At the SevenNet-l3i5 (machine-learned potential) level, Mg6S3Se2Te [P4/mmm] shows an average volume per atom of 20.4 Å³/atom. According to DFT-PBEsol, Mo3Al [Fm-3m] has an average volume per atom of 15.1 Å³/atom. According to PET-MAD-S 1.6 (machine-learned potential), AuInS2 [P3m1] has a Voigt–Reuss–Hill shear modulus of 9.17 GPa, a VRH-averaged elastic modulus E of 25.85 GPa, an elastic modulus C11 of 91.11 GPa, an elastic modulus C12 of 71.49 GPa, an elastic modulus C13 of 14.84 GPa and an elastic modulus C33 of 68.25 GPa. According to DFT-r2SCAN, Nb2CN [C2/m] (+1.5% uniaxial strain along [100]) has an average DOS within approximately ±0.4 eV of the Fermi level of 0.336 states/eV per atom, an energy difference ΔE with respect to the unstrained lattice of 3.605 meV per atom and a uniaxial stress (+ tensile, − compressive) of 6.981 GPa. At the DFT-PBEsol level, LiRh2As [Fm-3m] (at 12 GPa) shows an average DOS within approximately ±0.2 eV of the Fermi level of 0.490 states/eV per atom and a Fermi velocity averaged over the Fermi surface of 3.186 10⁵ m/s. At the CHGNet 0.3.0 (machine-learned potential) level, CsCl-type LaZn shows an average volume per atom of 26.5 Å³/atom. Measurements on LaZn (Pm-3m) find a volume of 26.37 Å³/atom (diffraction). According to DFT-PBE, ScPb2TaO6 [Pmm2] (Pmm2 order with 67% unlike pairs) (remark: doubtful: it includes the strain energy of another functional's geometry) has a total energy with respect to the Amm2-ordered phase of -1.253 meV per atom. At the DFT-PBE level, zinc-blende ZnS [F-43m] shows a density of 4.012 g/cm³, a mean nearest-neighbour distance of 2.357 Å, a unit-cell edge length a of 5.444 Å and a shortest interatomic distance involving Zn of 2.357 Å. Measurements on it find a density of 4.087 g/cm³ (cubic (-43m), single crystal) and a = 5.405 Å (zincblende). At the SevenNet-l3i5 (machine-learned potential) level, Fe6CoPt [P4/mmm] shows a Voigt–Reuss–Hill shear modulus of 57.82 GPa, a VRH-averaged elastic modulus E of 160.7 GPa, an elastic modulus C11 of 338.5 GPa, an elastic modulus C12 of 181.5 GPa, an elastic modulus C13 of 217.1 GPa and an elastic modulus C33 of 275.7 GPa. At the PET-OMat-S (machine-learned potential) level, HfTiN2 [P4/mmm] (+3% biaxial strain in the (001) plane) shows an energy difference ΔE with respect to the unstrained lattice of 32.33 meV per atom and an average in-plane stress (σ_xx + σ_yy)/2 (tensile > 0) of 14.92 GPa. At the DFT-PBE level, ScAlO3 [C2/m] shows a minimum distance from O to its nearest neighbors of 1.807 Å and a distance from O to its farthest first-shell neighbor of 2.320 Å. According to DFT-r2SCAN, TiTaNb2N4 [P3m1] has an average DOS within approximately ±0.2 eV of the Fermi level of 0.331 states/eV per atom. At the DFT-PBE level, Ga2Al2As3Bi [Pm] (+1.5% biaxial strain in the (001) plane) shows a unit-cell edge length a of 7.362 Å, a unit-cell parameter b of 4.251 Å, a lattice parameter c of 7.241 Å, a density of 4.888 g/cm³, a mean nearest-neighbour distance of 2.538 Å and a minimum distance from Ga to its nearest neighbors of 2.527 Å. At the MACE-MPA-0 (machine-learned potential) level, AlGa [P4/mmm] (remark: without LO-TO splitting) shows a maximum zone-center phonon frequency (no LO-TO splitting) of 218 cm-1. According to DFT (LDA), Cd2PI [P3m1] (+3% uniaxial strain along [11-20], other dimensions held) has an energy difference ΔE with respect to the unstrained lattice of 5.741 meV per atom and a uniaxial stress (+ tensile, − compressive) of 1.989 GPa. According to DFT (LDA), YZn3PAs2 [P-6m2] (+2.25% biaxial strain in the (11-20) plane) (remark: doubtful) has an energy difference ΔE with respect to the unstrained lattice of 7.937 meV per atom. According to DFT-PBE, AlB2-type MgB2 (+1.5% uniaxial strain along [1-100]) has a calculated E_g of 0.00 eV. When unstrained MgB2 (P6/mmm) is measured, the band gap is 0 eV (a metal, no gap). At the SCAN level, BiPd [P21/c] (remark: doubtful: it includes the strain energy of another functional's geometry) shows a total-energy difference E − E_Cmc21 of -5.55 meV per atom. At the DFT-r2SCAN level, a freestanding sheet of In5GaS6 (on the lattice of In5GaSe6) shows a mean nearest-neighbour distance of 2.515 Å, a vertical height h between the lowest and highest atoms of 5.026 Å and a mean S-site bond distance (CN = 3) of 2.539 Å. At the DFT-HSE06 level, NbP [I41md] (-3% uniaxial strain along [110], other dimensions held) (remark: doubtful: the step to a band edge, which was taken from another method's bands, may not hold here) shows a calculated E_g of 0.00 eV. When unstrained NbP (I41md) is measured, the band gap is 0 eV (a metal, no gap). At the PET-OMAD-S (machine-learned potential) level, In3AlP2As2 [R3m] shows a Voigt–Reuss–Hill shear modulus of 29.13 GPa, a VRH-averaged elastic modulus E of 75.54 GPa, an elastic modulus C11 of 107.3 GPa, an elastic modulus C12 of 42.37 GPa, an elastic modulus C13 of 35.88 GPa and an elastic modulus C33 of 114.4 GPa. At the HSE06@PBE level, Hf2SnO6 [P-3m1] shows a calculated minimum vertical band gap of 4.823 eV. According to DFT-PBE, Ba6GeN2Te [P-6m2] (-1% biaxial strain in the (0001) plane) has an average volume per atom of 33.3 Å³/atom. At the DFT (LDA) level, Mg3ZnSe4 [P4/mmm] (remark: without LO-TO splitting) shows a maximum zone-center phonon frequency (no LO-TO splitting) of 250 cm-1. At the DFT-PBEsol level, beta-MoSi2 [P6222] shows an elastic modulus C44 of 147.9 GPa, a Hill-averaged Poisson ratio of 0.211, a polycrystalline longitudinal elastic wave velocity v_l of 8.254 km s⁻¹, a shear sound speed (polycrystalline) of 4.997 km s⁻¹ and a θ_D from the mean sound velocity of 695.1 K. Experimentally, MoSi2 (I4/mmm) has a Debye temperature of 759 K (single crystal, from elastic constants, from pulse-echo elastic constants at room temperature). Experimentally, MoSi2 (tetragonal, I4/mmm) has a Poisson's ratio of 0.167 (sample density 6.041 g/cm3, about 97% dense). At the DFT-r2SCAN level, LaCuSbO [P4/nmm] (remark: doubtful: it includes the strain energy of another functional's geometry) shows a formation energy from the elements of -1.87 eV/atom. According to PET-MAD-S 1.6 (machine-learned potential), Co2Ni2As3P [Pmm2] (at 10 GPa) has an average volume per atom of 12.6 Å³/atom. At the AM05 level, SiGe5Sb8 [Pm] shows a calculated E_g of 0.00 eV. According to DFT (LDA), InB2Sb3 [P-6m2] (remark: doubtful: it includes the strain energy of another functional's geometry) has a formation energy from the elements of 0.61 eV/atom. At the DFT-PBE level, CuAu-ordered Ga2AsP [P-4m2] (on the lattice of Al2AsP) shows a wavenumber of the lowest-lying optical phonon at the Brillouin zone centre (negative if imaginary) of 86.40 cm-1. According to DFT-PBEsol, Cu4BiAs3S4 [Pm] (-0.8% biaxial strain in the (001) plane) has an energy difference ΔE with respect to the unstrained lattice of 1.034 meV per atom and an average in-plane stress (σ_xx + σ_yy)/2 (tensile > 0) of -0.913 GPa. At the DFT-PBE level, NiAs-type MnSe (+0.5% uniaxial strain along [1-100]) shows a unit-cell edge length a of 3.801 Å, a lattice parameter c of 6.166 Å, a density of 5.784 g/cm³, a mean nearest-neighbour distance of 2.676 Å, a minimum distance from Se to its nearest neighbors of 2.676 Å and a distance from Se to its farthest first-shell neighbor of 2.684 Å. Experiment gives unstrained MnSe (Fm-3m) a density of 5.55 g/cm³ (288 K). Experiment gives unstrained MnSe (NiAs type, P63/mmc) a = 3.87, c = 6.3 Å (powder, 4.2 K, neutron diffraction).